Computed values

[PET-OMAD-S (machine-learned potential)] silver gallium telluride (AgGaTe2) [I-42d]: volume per atom = 30.0 Å^3/atom [expt.: volume 29.51 Å³/atom (diffraction)]
[SevenNet-0 (machine-learned potential)] cubic GaSb: volume per atom = 30.0 Å^3/atom
[MACE-MPA-0 (machine-learned potential)] Mn-Pt-Ni compound Mn2PtNi9 [P4/mmm]: volume per atom = 11.7 Å^3/atom
[GGA-PBE] CaCO3 [Pnma]: volume per atom = 12.9 Å^3/atom [expt.: volume 11.35 Å³/atom (diffraction)]
[LAK] rock-salt SrSe [Fm-3m]: volume per atom = 31.6 Å^3/atom [expt.: volume 30.23 Å³/atom (diffraction)]
[GGA-PBEsol] Sc3GaBAlN6 [Cm]: volume per atom = 11.5 Å^3/atom
[MACE-MPA-0 (machine-learned potential)] Al2Ga4P3SbAs2 [Cm]: volume per atom = 23.2 Å^3/atom
[GGA-PBEsol] Ag-In compound AgIn [C2/m]: volume per atom = 20.1 Å^3/atom
[EAM (force field)] Pt [Fm-3m]: volume per atom = 15.1 Å^3/atom [expt.: volume 15.08 Å³/atom (diffraction)]
[GGA-PBE] Sn4Ge8Se3STe8 [P3m1]: volume per atom = 28.2 Å^3/atom
[MACE-MPA-0 (machine-learned potential)] In2PAs [R3m]: volume per atom = 28.1 Å^3/atom
[EAM (force field)] Fe-Ni compound Fe4Ni [C2/m]: volume per atom = 11.3 Å^3/atom